DFT results

Within rev-vdW-DF2, the band of the Si-H stretch of SiH2 bonded to two Si (2 modes per cell) at the reacting site after the step Si2H6(g) → Si2H5* + H* (at the two atoms of one dimer (bare Si and bare Si)) on clean Si0.75Ge0.25(001)-2×1 (2.4 nm² supercell) (remark: the product may have lower forms) is found to have an average length of the bonds undergoing the stretching vibration of 1.500 angstrom. The reaction Al* + 3 F* + 2 CH4(g) → Al vacancy + AlF(CH3)2(g) + 2 HF(g) at a top Al atom (originally bonded to 4 F and 2 O) on amorphous AlOF (after surface restructuring, in a cell of 1.39 nm²) was studied in HSE06-D3(BJ)//r²SCAN+rVV10 (remark: r2SCAN+rVV10 missed its lab check on which materials etch; one site of one small amorphous model), where its overall reaction energy per atom removed equals 8.81 eV. Within LDA + Landauer transport, Co segregated at the fcc Cu Σ5 (310)[001] symmetric tilt GB (replacing Cu, 1.24 solute atoms per nm²) (remark: the same calculation in r2SCAN missed its lab check on pure metals' clean boundaries; the functionals differ widely on the added resistance; what a magnetic solute adds depends strongly on the functional; may not be converged) is found to have a Δγ_GB (specific resistance change from the clean GB) of 0.101 fΩ m², an ASR (area-specific resistance) of 0.250 fΩ m², an average electron reflection coefficient of 22.3 % and a G/A (Landauer) of 0.8922 ×10¹⁵ S/m². Within HSE06 on r²SCAN geometries, an O atom (bonded to 2 In and 1 Zn; 3.09 Å from the defect) at interstitial H (charge +1; as a hydroxyl; nearest metals In at 2.4 Å, In at 2.7 Å, In at 2.8 Å, In at 2.9 Å and In at 3.3 Å) in amorphous In-Zn mixed oxide with a molar In-to-Zn ratio of 2:1 (remark: such values missed their lab check; a learned potential made the glass) is found to have a C_Q(¹⁷O) of 5.52 MHz. A defect pair of an As dopant on a Si site and interstitial H (As(Si)–H(i)) in 4H-carborundum (P63mc) (4H polytype, charge +1, spin 1/2, on the quasi-cubic site of Si, about Cs symmetry, nucleus: Si with 4 C at 1.87 to 1.88 Å and 1 H at 2.10 Å, 3.23 Å from the atom with the most spin, mean of 2 alike) was studied in r²SCAN on HSE06 geometries (remark: this charge is never the stable one; the isotropic part lacks core polarization), where its isotropic hyperfine constant a(²⁹Si) equals -34.4 MHz and its anisotropic ²⁹Si hyperfine constant b (A∥ = a + 2b) equals -1.16 MHz. The reaction Ge2H6(g) → GeH3* + GeH3* (dissociative adsorption) at the two atoms of one dimer (bare Si and bare Si) on H-passivated Si(001)-2×1, except at the reaction site, with a single subsurface As atom just below that site (surface cell area 2.36 nm²) was studied in RPBE//r²SCAN+rVV10 (remark: r2SCAN+rVV10 missed its lab check on barriers), where its activation barrier relative to the adsorbed state equals 0.71 eV, its transition-state energy relative to the separated reactants equals 1.04 eV, its reverse barrier equals 2.07 eV and its energetic span of the reaction path (largest rise from any state to a later one) equals 1.04 eV. Within DFT (PBEsol), Ba-doped SrTiO3 perovskite (1 Ba replacing Sr per 4 f.u.) ((001) film at +1% biaxial strain, space group Pmm2, pseudocubic axes a ≤ b) (remark: not checked against measurements; for one orientation of the dopants; its symmetry isn't settled; omits the quantum motion that keeps real SrTiO3 non-polar; includes local shifts around the defects) is found to have an average polar displacement of Ti along a of 0.103 angstrom, an average polar shift of Ti in the b direction of 0.103 angstrom and an average polar shift of Ti in the c direction of 0.000 angstrom. fluorite-type PtGa2 (Fm-3m) was studied in PBEsol + Boltzmann transport with electron-phonon scattering (remark: the same calculation in r2SCAN missed its lab check on Hall coefficients for a constant mean free path), where its initial slope dρ_H/dB of the ordinary Hall resistivity at 295 K (negative if electron-like) equals 1.64 ×10⁻¹⁰ m³/C and its 295 K carrier Hall mobility (phonon scattering only) equals 15 cm²/(V s). The reaction HfCp(NMe2)3 → C11H22HfN3* + H* (by C-H scission; HfCp(NMe2)3 = (cyclopentadienyl)tris(dimethylamido)hafnium) at a full inhibitor layer of 2,2,6,6-tetramethyl-3,5-heptanedione (enol) (bound by Hthd → C11H19O2* + ½ H2; 1.3 per nm²) on pristine W(110) (1.48 nm² surface unit cell) was studied in rev-vdW-DF2//r²SCAN+rVV10 (remark: not checked against measurements; a product has no bond to the surface, and might desorb), where its ΔE, separated reactants → adsorbed products equals 0.13 eV. An O atom (bonded to 3 In and 1 Zn; 2.80 Å from the defect) at interstitial H (charge +1; as a hydroxyl; nearest metals Zn at 2.2 Å, In at 2.6 Å, In at 2.7 Å, In at 2.8 Å and In at 2.9 Å) in amorphous In-Ga-Zn-O (In:Ga:Zn = 10:1:1) was studied in HSE06 on r²SCAN geometries (remark: such values missed their lab check; a learned potential made the glass), where its C_Q(¹⁷O) equals -2.38 MHz. Within ωB97M-V/SMD//B3LYP-D4, the second intermediate in the aqueous cleavage of the Si-Si bond of SiF-Si under the dimer of a nine-atom cage cut from Si(100) and capped with H (a cluster model of silicon) by OH⁻ (3 further explicit waters, etchant at 1 mol/L, associative path; at this point: with the bond broken and a new group on the center) is found to have a q_IAO(central Si) of 1.15 e, an IAO-derived partial atomic charge on the Si being displaced of -0.34 e and a new-bond Si–O Wiberg index of 0.81. Within r²SCAN on r²SCAN+rVV10 geometries, a surface Si atom (bonded to O and 2 Si, and to S of the adsorbate; 1.4 Å below the adsorbate-free surface's top heavy atom) beside adsorbed atomic S on dimerized Si(100) (2×1) fully covered by OH/H pairs, one per dimer, with the OH groups in line along one side of the row (at a coverage of 0.85/nm²) (remark: a bond of the surface opens) is found to have a ground-state partial charge on Si from Bader analysis of 1.41 e and a Q_Bader of Si (final state, incl. core-hole charge) of 0.37 e. the gas-phase reaction CH3C(O)OH + Si(NH2)(OSiH3)3 → NH3 + Si(OSiH3)3(OC(O)(CH3)) (second reactant: a molecular model of an amino group on oxide; surface modeled: silicon oxynitride) was studied in transition-state theory with Eckart tunneling on r²SCAN-D4//ωB97X-D3(BJ) (remark: not checked against measurements; overstated, as the saddle lies below the reactants), where its log₁₀ of the second-order rate constant (cm³ molecule⁻¹ s⁻¹) in the infinite-pressure limit at 100 °C equals -14.4, its log₁₀ of the second-order rate constant (cm³ molecule⁻¹ s⁻¹) in the infinite-pressure limit at 200 °C equals -15.0, its log₁₀ of the second-order rate constant (cm³ molecule⁻¹ s⁻¹) in the infinite-pressure limit at 300 °C equals -15.3 and its log₁₀ of the second-order rate constant (cm³ molecule⁻¹ s⁻¹) in the infinite-pressure limit at 400 °C equals -15.6. The arsenic monovacancy (V_As) in aluminium arsenide (AlAs) (defects of charge +3 at 1 × 10²⁰ cm⁻³, no scattering by free electrons or holes) was studied in PBEsol (partly with r²SCAN force constants) + T-matrix and Boltzmann transport (remark: the same calculation in r2SCAN missed its lab check on dopants that give free carriers; the defect's scattering is probably a little low; a lower structure may have been missed; this charge state may not be the stable one), where its suppression of the phonon thermal conductivity at room temperature equals 74 % and its 1/κ_defective − 1/κ_pristine at room temperature equals 40 m K/kW. 1,3-dimethylimidazol-2-ylidene adsorbed on amorphous HfO2 with 6.7 OH per nm² (1.19 nm² cell) was studied in transition-state theory on ωB97M-V//r²SCAN+rVV10 (remark: not checked against measurements; one patch of a glass that a learned potential made), where its Arrhenius activation energy of molecular desorption at 250 °C equals 1.65 eV, its lg(k_des/s⁻¹), molecular desorption, T = 150 °C equals -1.9, its lg(k_des/s⁻¹), molecular desorption, T = 250 °C equals 1.9, its lg(k_des/s⁻¹), molecular desorption, T = 350 °C equals 4.5 and its lg(k_des/s⁻¹), molecular desorption, T = 450 °C equals 6.3. Within DFT (PBEsol), LiRhAl2 (Fm-3m) is found to have a unit-cell parameter a of 5.9811 angstrom. As measured, it has a = 5.977 Å (diffraction). the reaction Ru(acac)2(CO)2* → Ru(acac)2(CO)* + CO* on Ru(0001) precovered with 7.5 H per nm² (1.59 nm² cell, acac: acetylacetonate) was studied in RPBE//rev-vdW-DF2 (remark: any barrier to entering the layer is left out), where its E_a,app (from the gas-phase reactant) equals 1.05 eV. A Zn atom (bonded to 4 O; 3.29 Å from the defect) at interstitial H (charge +1; as a hydroxyl; nearest metals Ga at 2.3 Å, In at 2.8 Å, In at 2.9 Å, In at 3.2 Å and In at 3.3 Å) in a-InGaZnO4 at a low density of 5.53 g/cm³ was studied in HSE06 on r²SCAN geometries (remark: such values missed their lab check; a learned potential made the glass), where its C_Q(⁶⁷Zn) equals -23.8 MHz. SnO2 (P42/mnm) with Sb on 2.08% of the Sn sites (5.7×10²⁰ cm⁻³) (periodic array of neutral dopants, at the undoped r2SCAN lattice, no spin-orbit coupling) was studied in LAK on r²SCAN geometries (remark: not checked against measurements), where its band velocity renormalization v/v_undoped at the Fermi surface (corrected for Brillouin-zone folding) equals 1, its unfolded spectral weight at the Fermi level equals 95 %, its Sb contribution to the band at the Fermi level equals 4.5 % and its projected weight of the undoped band on the atom to be replaced, at the Fermi surface equals 1.2 %. Within PBE0-D3(BJ)//ωB97X-D3(BJ), the gas-phase ion-pair formation e⁻ + RuMe4 → RuMe3⁺ + CH3⁻ + e⁻ (remark: not checked against measurements) is found to have a thermodynamic threshold (T = 0 K) of 9.93 eV. Within r²SCAN+rVV10, a surface Y atom (bonded to 5 O; 1.2 Å below the surface's top heavy atom; one of 3 alike) of hydroxylated bixbyite Y2O3(111), with 3.1 bridging OH per nm² is found to have a smallest bond length d(Y–O) of 2.18 angstrom and an Y-O bond length (max) of 2.43 angstrom. A surface Mo atom (bonded to H, O and 10 Mo; 1.2 Å below the adsorbate-free surface's top heavy atom) beside reacted H2S (split into SH (on Mo) and H (on Mo)) on Mo(110)-(2×1) with 0.5 ML of O in threefold hollow sites (at a coverage of 0.89/nm²) was studied in PBEsol ΔSCF on r²SCAN+rVV10 geometries (remark: other products may be lower), where its Mo 3d5/2 binding energy (referenced to the Fermi level, calibrated to one measured line) equals 228.01 eV and its Mo 3d5/2 relative binding energy (substrate line set to zero) equals 0.12 eV. Within unimolecular rate theory on ωB97M(2)//PBE0-D3(BJ), gaseous Mo(PhMe)2 (10 Pa in N2 diluent (100 Pa)) (remark: the same calculation in ωB97M-V missed its lab check on main-group rates) is found to have an upper-limit log10 k_tot (k_tot in s⁻¹), single-step unimolecular dissociation, all channels, 100 °C of -33.4, an upper-limit log10 k_tot (k_tot in s⁻¹), single-step unimolecular dissociation, all channels, 200 °C of -22.0, an upper-limit log10 k_tot (k_tot in s⁻¹), single-step unimolecular dissociation, all channels, 300 °C of -14.6, an upper-limit log10 k_tot (k_tot in s⁻¹), single-step unimolecular dissociation, all channels, 400 °C of -9.4 and a temperature for an upper-limit total one-step unimolecular decomposition rate of 0.01 s⁻¹ of 625 °C. Within HSE06-D3(BJ)//r²SCAN+rVV10 with a ωB97M-V cluster correction, the reaction CH3* + H* → CH4(g) (recombinative desorption) at two bonded surface atoms (Ge-CH3 and Sn-H) on H/Ge(110) surface, H-covered everywhere but the reaction site (surface cell area 1.36 nm²) (remark: r2SCAN+rVV10 missed its lab check on barriers; a higher saddle may lie on the way; the surface rearranged as it relaxed) is found to have an activation energy E_a of 2.43 eV and a reverse barrier from the adsorbed products of 1.88 eV.